DFT results

B2 NbRu in Pm3̄m, no. 221 / DFT (PBE) / volume 15.9 Å³/atom; vs experiment: volume 16.14 Å³/atom (diffraction)
elpasolite Cs₂LiYCl₆ in Fm3̄m, no. 225, -2.4% uniaxial deformation along [001], cell otherwise fixed / DFT (PBE) / total (electronic + ionic) dielectric constant 12.7
Ni₃Sn₃Sb in Cm, no. 8 / DFT (PBE) / volume 18.5 Å³/atom
3R-InSe / hybrid DFT (HSE06) / calculated energy gap 1.01 eV; vs experiment: band gap 1.32 eV (rhombohedral, indirect)